Simulation summary

crystal & symmetry & case & experiment & method & V/N [Å³/atom] \\
\hline
rhombohedral BeAg4O6 & R-3m, rhombohedral & - & - & PBE & 14.8 \\
TaNbN & Cm & +1.6% biaxial strain in the (001) plane & - & MACE-MPA-0 (machine-learned potential) & 13.9 \\
monoclinic ordered Hf0.75Ti0.25N & C2/m, monoclinic & -1.5% isotropic strain within the (010) plane & - & PET-OMat-S (machine-learned potential) & 11.0 \\
Ta3NbC4 & C2/m & +0.5% uniaxial strain along [001] & - & PBE & 11.3 \\
Pb8S2Se3Te3 & Pmm2 & -1% uniaxial strain along [001] & - & SevenNet-l3i5 (machine-learned potential) & 31.6 \\
rock-salt AgCl & - & uniaxial strain ∥ [001]: -1.5% & unstrained AgCl (Fm-3m): volume 21.33 Å³/atom (diffraction) & LDA & 19.5 \\
orthorhombic perovskite TiFeO3 & - & - & TiFeO3 (R-3): volume 10.53 Å³/atom (diffraction) & MACE-MPA-0 (machine-learned potential) & 10.5 \\
Ru2CoNiAl4 & R-3m & - & - & PBE & 12.7 \\
antiperovskite Ni3GaN & - & - & - & PBEsol & 10.4 \\
cubic Na8MnAs4 & Fd-3m, cubic & - & - & PBE & 25.0 \\
rhombohedral Li2TaNbO6 & R-3, rhombohedral & external pressure of 2 GPa & - & PBEsol & 10.4 \\
tetragonal ordered Zr0.5Ti0.5Se2 & P-4m2, tetragonal & - & Zr0.5Ti0.5Se2 (P2/m): volume 23.13 Å³/atom (diffraction) & MACE-MPA-0 (machine-learned potential) & 22.7 \\
monoclinic Pt3PdGe2Si2 & Pm, monoclinic & uniaxial strain ∥ [100]: +0.8% & - & PET-OMAD-S (machine-learned potential) & 15.5 \\
alpha-PbO2-type SnO2 & Pbcn & - & SnO2 (P42/mnm): volume 11.92 Å³/atom (diffraction) & r2SCAN & 11.9 \\
rhombohedral ScLu2AlO6 & R3, rhombohedral & - & - & PBE & 11.6 \\
Ba4ZrTiSn2O12 & I4/mmm & +2% biaxial strain in the (100) plane & - & PBEsol & 14.3 \\
trigonal Cs2HfF6 & P-3m1, trigonal & - & volume 19.65 Å³/atom (diffraction) & PET-MAD-S 1.6 (machine-learned potential) & 19.3 \\
rutile-type WO2 & - & - & WO2 (P21/c): volume 11.09 Å³/atom (diffraction) & PBEsol & 10.9 \\
monoclinic ordered Zr0.5Ti0.5O2 & P2/c, monoclinic & +1% isotropic strain within the (010) plane & - & PBE & 13.2 \\
rhombohedral CsLuS2 & R-3m, rhombohedral & - & - & PET-MAD-S 1.6 (machine-learned potential) & 27.6 \\
orthorhombic AgCuS & Cmcm, orthorhombic & +1.5% isotropic strain within the (100) plane & unstrained AgCuS (Cmcm): volume 18.00 Å³/atom (diffraction) & PET-MAD-S 1.6 (machine-learned potential) & 18.3 \\
trigonal Mg2Pb & P-3m1, trigonal & - & Mg2Pb (Fm-3m): volume 26.62 Å³/atom (diffraction) & LAK & 26.5 \\
trigonal ordered Cd0.75Zn0.25Te & P3m1, trigonal & - & - & PBEsol & 32.3 \\
hexagonal W3Mn3Pt2 & P-6m2, hexagonal & - & - & PBEsol & 13.7 \\
rhombohedral ZnIn5 & R32, rhombohedral & +0.5% isotropic strain within the (0001) plane & - & PBEsol & 24.2 \\
Co2GaAl & P4/mmm & - & - & MACE-MPA-0 (machine-learned potential) & 11.8 \\
hexagonal EuPd2Al3 & P6/mmm, hexagonal & - & volume 18.41 Å³/atom (diffraction) & PBE+U & 18.9 \\
tetragonal MoGeHf & I4mm, tetragonal & - & - & MACE-MPA-0 (machine-learned potential) & 17.5 \\
cubic ordered W0.5Mo0.5O3 & Fm-3m, cubic & - & - & PET-OMat-S (machine-learned potential) & 14.1 \\
CdI2-type TiTe2 & - & - & volume 26.76 Å³/atom (diffraction) & optB88-vdW & 28.2 \\
rhombohedral ordered Hf0.5Zr0.5Se2 & R-3m, rhombohedral & - & - & PBE & 22.7 \\
cubic Ba2ZrFeO6 & Fm-3m, cubic & - & - & PET-OMat-S (machine-learned potential) & 14.1 \\